First-principles data

Formula  Symmetry  System  Theory  Mean atomic volume [Å³ per atom]  experimental value
Mg₄HfSiO₈  C2/m  at 8 GPa  DFT (r2SCAN)  10  -
Mg₂Hg₃SeTe₄  Imm2  -  DFT-PBEsol  33  -
Gd₃AlGe  Pm3̄m  -  DFT-PBE  32  -
La₂PtAuAl₆  Cm  at 4 GPa  DFT-PBE  20  -
ordered Si₀.₅Ge₀.₅  P6₃/mmc  -  vdW-DF-C09  18  -
ordered Mg₀.₂₅Zn₀.₇₅Se  Pm3̄m  -  SevenNet-l3i5 (machine-learned potential)  20  -
chalcopyrite copper indium diselenide  I4̄2d  +0.75% biaxial strain in the (001) plane  DFT-PBEsol  24  unstrained CuInSe2 (I-42d): volume = 24.24 Å³/atom (diffraction)
dihafnium nitride (Hf₂N)  P4₂/mnm  at 4 GPa  DFT (r2SCAN)  15  -